Computed values

Crystal, Symmetry, Case, Functional, Remark, Result, experiment
Ga1 In1 Te2, "P-6m2, hexagonal", "+1.6% biaxial strain in the (0001) plane, other dimensions held", PBEsol+D3, -, calculated band gap 0.00 eV, -
Ba2 O6 Ti1 Zr1, "P4/mmm, tetragonal", +2.4% uniaxial strain along [110], HSE, -, calculated smallest direct gap 3.257 eV, -
wurtzite InSb, "P6_3mc, hexagonal", "+3% biaxial strain in the (11-20) plane, other dimensions held", GGA-PBE, -, calculated band gap 0.00 eV, "unstrained InSb (sphalerite, F-43m): band gap 0.18 eV (at Γ)"
Ge1 O3 Sn1, "Amm2, orthorhombic", -, GGA-PBEsol, -, electron effective mass 0.35 electron masses, -
Cr1 Ni10 Pt2 V3, "Pmm2, orthorhombic", -, GGA-PBE, -, largest spin moment on one atom 1.770 μB, -
La2 P2 Te1 Zn1, "P-6m2, hexagonal", -, GW (G0W0@PBEsol), -, calculated smallest direct gap 2.374 eV, -
K5CuSe3, P-62m, -, GGA-PBEsol, without LO-TO splitting, highest zone-center phonon 197 cm⁻¹, -
SnSiC2, P3m1, P3m1 order with 12% unlike pairs, PET-OMAD-S+D3(BJ) (machine-learned potential), -, energy relative to the P3m1 order with 25% unlike pairs 3.303 meV/atom, -
PbHfO3, P4mm, on the lattice of PbTiO3, PET-OMAD-S (machine-learned potential), without LO-TO splitting, highest zone-center phonon 713 cm⁻¹, -
Sn6S5Se, P-3m1, -, GGA-PBEsol, -, calculated band gap 0.00 eV, -
Pt1 S4 Sn1, "C2/m, monoclinic", -, PBE+D3(BJ), -, formation energy -0.50 eV per atom, -
LuAlTa2O8, P2, on the lattice of LuScTa2O8, GGA-PBE, -, mean distance to the nearest neighbour 1.990 Å; mean distance from the Al site to its 6 nearest neighbours 2.043 Å, -
ε-VPO5, "Cc, monoclinic", -, GGA-PBEsol, -, density 3.280 g/cm³; mean distance to the nearest neighbour 1.554 Å; lattice constant a 7.230 Å; lattice constant b 7.009 Å; lattice constant c 7.257 Å; β of the conventional cell 116.9 °, "a = 7.266, b = 6.891, c = 7.263 Å (epsilon, monoclinic, powder XRD, on the paper's own axes)"
Heusler MnNi2Sb, -, -, DFT-LDA, -, volume 12.8 Å³ per atom, volume 13.50 Å³/atom (diffraction)
Co1 Ir1, "P6_3/mmc, hexagonal", +2.4% biaxial strain in the (0001) plane, DFT-LDA, not the ground state, magnetic moment 0.78 μB per atom, -
MgZn3O4, Pm, -, SevenNet-0+D3(BJ) (machine-learned potential), -, volume 12.1 Å³ per atom, -